First-principles data

[r2SCAN+rVV10] La3Te4 [I-43d, #220]: length of lattice vector a = 9.658 Å [experimental value: a = 9.628 Å (diffraction)]
[r2SCAN+D4] CaMgSi [Pnma, #62]: length of lattice vector a = 7.453 Å, unit-cell edge length b = 4.417 Å, length of lattice vector c = 8.246 Å [experimental value: a = 7.441, b = 4.41, c = 8.292 Å (100 K, diffraction, on the paper's own axes)]
[r2SCAN0] Ba3Cr2O8 [R-3m, #166]: length of lattice vector a = 5.725 Å, length of lattice vector c = 21.261 Å [experimental value: a = 5.742, c = 21.387 Å (rhombohedral R-3m, hexagonal axes, 300 K, hexagonal setting, powder neutron diffraction)]
[MS2] wurtzite MgTe: length of lattice vector a = 4.579 Å, length of lattice vector c = 7.430 Å [experimental value: a = 4.54, c = 7.395 Å]
[B3LYP] tolbachite (CuCl2) [C2/m, #12] (remark: it relaxed far from the starting structure): length of lattice vector a = 8.468 Å, unit-cell edge length b = 3.334 Å, length of lattice vector c = 10.668 Å, ∠(a, c) = 114.59 ° [experimental value: a = 6.799, b = 3.294, c = 6.772 Å (monoclinic layered, 2.55 K, neutron powder diffraction, on the paper's own axes)]
[vdW-DF2] Ba2NiWO6 [Fm-3m]: length of lattice vector a = 8.295 Å [experimental value: a = 8.075 Å (polycrystal, powder X-ray diffraction)]
[revPBE+D3] PdH [Fm-3m]: length of lattice vector a = 4.048 Å [experimental value: a = 4.095 Å (powder, 100 K, X-ray diffraction)]
[vdW-DF-cx] tistarite (Ti2O3): length of lattice vector a = 5.059 Å, length of lattice vector c = 13.852 Å [experimental value: a = 5.148, c = 13.63 Å (corundum type)]